{"formula": "TiFeAs", "sg": "No. 62", "xc": "DFT-PBE", "cell volume per atom [A^3/atom]": 13.6}
{"formula": "ScGaF6", "sg": "No. 148", "xc": "DFT-PBE", "net magnetization [Bohr magnetons per atom]": 0.00}
{"formula": "LaNd3Ge2S2", "sg": "No. 139", "xc": "r2SCAN+rVV10", "mass density [g/cm3]": 6.17, "DOS at EF [per eV per atom]": 0.185}
{"formula": "CrBr3 (chromium tribromide)", "sg": "No. 148", "case": "double counting: following, kelvin: 600", "experimental value": "CrBr3 (R-3): optical gap = 1.68 eV (4.2 K, optical absorption)", "xc": "PBEsol+DMFT at 600 K, paramagnetic", "PM-phase electronic gap within DMFT [eV]": 1.7, "DMFT long-time local moment along one axis in the paramagnetic state, maximum over sites [μB]": 3.1, "largest single-axis instantaneous local moment from dynamical mean-field theory [μB]": 3.31}